formula & space group & system & theory & remark & result & experiment \\
\hline
Ba2YNbO6 & P4/mmm & P4/mmm order with 33% unlike pairs & DFT (PBE) & - & energy relative to the ordered Fm-3m structure 122.1 meV/atom & - \\
Bi₂Cl₈S₂Zn₃ & #12 & - & PET-OMAD-S+D3(BJ) (machine-learned potential) & - & G_VRH 16.08 GPa; isotropic Young's modulus in the Voigt–Reuss–Hill (VRH) scheme 42.45 GPa; Poisson's ratio ν_H in the Hill approximation 0.320 & - \\
TaNbAsP & Cm & +1.2% uniaxial strain along [010] & DFT (r2SCAN) & - & maximum first-shell P–neighbour separation r_max 2.568 Å; average Poisson strain -0.447 % & - \\
OS₃Tl₂Y₂ & #6 & biaxially strained by -2% in the (001) plane & r²SCAN+rVV10 & - & harmonic mean of the directional hole effective masses 0.413 m₀ & - \\
BeS₂Zn & #156 & biaxially strained by -3% in the (0001) plane & DFT (PBE) & without LO-TO splitting & highest-frequency Γ mode without LO–TO splitting 565 cm⁻¹ & - \\
AsGa₂InSb₂ & #8 & uniaxial [100] strain of +2.4% & DFT-LDA & - & strain energy 4.637 meV/atom; uniaxial stress σ (positive in tension) 2.232 GPa & - \\
AuCl₆Cs₂In & #31 & P = 4 GPa & GLLB-SC & - & calculated energy gap 2.77 eV & - \\
ilmenite KO₃Sb & - & - & PET-OMAD-S (machine-learned potential) & - & volume 15.5 Å3/atom & volume 15.11 Å³/atom (diffraction) \\
fluorite CaF₂ & - & - & PET-OMAD-S (machine-learned potential) & - & bulk modulus B_0 83 GPa & bulk modulus 82.74 GPa \\
Ga2Al2PAs3 & Cm & +2% uniaxial strain along [100], other dimensions held & DFT (PBEsol) & - & electron band mass 0.08 m₀ & - \\
GaTe & - & freestanding sheet, biaxial in-plane strain ε = +1.5% & HSE06@PBE & - & calculated energy gap 2.06 eV & - \\
GeHf₂Si & #12 & with the lattice vectors of Ti₂SiGe & WC & - & electronic DOS in a window of about ±0.2 eV centered on the Fermi energy 0.297 states/eV per atom; average band velocity magnitude at E_F 5.970 10⁵ m/s & - \\
AlB2N3 & Cmc21 & +0.8% biaxial strain in the (010) plane & MACE-MPA-0 (machine-learned potential) & - & volume 7.4 Å3/atom & - \\
Cd₂SeTe & - & freestanding sheet & DFT (PBE) & - & calculated energy gap 0.00 eV & - \\
AsSbSeTe₂ & #160 & - & DFT-LDA & - & lowest zone-centre optic mode frequency (negative when imaginary) 52.73 cm⁻¹ & - \\
C₂NbTa & #187 & - & DFT (PBE) & - & ρ 10.63 g cm⁻³; mean distance to the closest neighbouring atom 2.273 Å; lattice parameter along the a axis 3.056 Å; lattice parameter c 11.50 Å; average of the 6 shortest interatomic distances from the C site 2.276 Å & - \\